Computed values

At the DFT-r2SCAN level, Rh2Pd2CsO8 (P21/m) (remark: the magnetic order is undecided) shows a maximum local moment m_max of 0.27 μB, a saturation magnetisation μ_0M_s of 0.05 T, an unsigned degree of spin polarisation at EF of 98 % and a lowest energy among non-FM spin configurations, referenced to FM of 0.0 meV per magnetic atom.
According to DFT-r2SCAN, Cr4AlTe4 (I4/m) has a maximum local moment m_max of 3.64 μB, a saturation magnetisation μ_0M_s of 0.00 T, an unsigned degree of spin polarisation at EF of 0.00 % and a lowest energy among non-FM spin configurations, referenced to FM of -19 meV per magnetic atom.
According to DFT-r2SCAN, Mg6Sc4La6Ca3BaGe10H6 (P4mm) (remark: the magnetic order is undecided) has a maximum local moment m_max of 0.24 μB, a saturation magnetisation μ_0M_s of 0.05 T, an unsigned degree of spin polarisation at EF of 41 % and a lowest energy among non-FM spin configurations, referenced to FM of 0.0 meV per magnetic atom.
At the r2SCAN+rVV10 level, GdSnI8O23Cl (P1) (remark: the magnetic order is undecided) shows a maximum local moment m_max of 6.83 μB, a saturation magnetisation μ_0M_s of 0.15 T and a lowest energy among non-FM spin configurations, referenced to FM of 0.0 meV per magnetic atom.
According to DFT-r2SCAN, ZnTiSb (P4/nmm) (remark: the magnetic order is undecided) has a maximum local moment m_max of 0.27 μB, a saturation magnetisation μ_0M_s of 0.07 T, an unsigned degree of spin polarisation at EF of 42 % and a lowest energy among non-FM spin configurations, referenced to FM of 2 meV per magnetic atom.
According to DFT-r2SCAN, Ta2Fe3Si (P63/mmc) has a maximum local moment m_max of 2.13 μB, a saturation magnetisation μ_0M_s of 0.00 T, an unsigned degree of spin polarisation at EF of 0.00 % and a lowest energy among non-FM spin configurations, referenced to FM of -17 meV per magnetic atom.
At the DFT-r2SCAN level, YMnBi2 (P63/mmc) shows a maximum local moment m_max of 4.17 μB, a saturation magnetisation μ_0M_s of 0.41 T, an unsigned degree of spin polarisation at EF of 42 % and a lowest energy among non-FM spin configurations, referenced to FM of 5 meV per magnetic atom.
According to DFT-r2SCAN, PaLa6O12 (R-3) has a maximum local moment m_max of 0.15 μB, a saturation magnetisation μ_0M_s of 0.04 T, an unsigned degree of spin polarisation at EF of 96 % and a lowest energy among non-FM spin configurations, referenced to FM of 11 meV per magnetic atom.
According to DFT-r2SCAN, Ni2MnIn (Fm-3m) has a maximum local moment m_max of 3.85 μB, a saturation magnetisation μ_0M_s of 1.03 T, an unsigned degree of spin polarisation at EF of 58 % and a lowest energy among non-FM spin configurations, referenced to FM of 31 meV per magnetic atom. In experiments on it, the ordered moment is 3.7 μB (for Mn, 15 K, XMCD) and the saturation moment per atom is 1.1 μB (powder, ground-state spontaneous magnetisation).
According to r2SCAN+rVV10, Cr3Al4Cd2Te12 (P-3m1) (remark: the magnetic order is undecided) has a maximum local moment m_max of 3.35 μB, a saturation magnetisation μ_0M_s of 0.20 T, an unsigned degree of spin polarisation at EF of 85 % and a lowest energy among non-FM spin configurations, referenced to FM of 0.0 meV per magnetic atom.
According to DFT-r2SCAN, V3O7 (Pmma) (remark: the magnetic order is undecided) has a maximum local moment m_max of 0.33 μB, a saturation magnetisation μ_0M_s of 0.09 T, an unsigned degree of spin polarisation at EF of 100 % and a lowest energy among non-FM spin configurations, referenced to FM of 0.0 meV per magnetic atom.
According to DFT-r2SCAN, Fe6Ta6Ti (R-3m) has a maximum local moment m_max of 2.19 μB, a saturation magnetisation μ_0M_s of 0.00 T, an unsigned degree of spin polarisation at EF of 0.00 % and a lowest energy among non-FM spin configurations, referenced to FM of -21 meV per magnetic atom.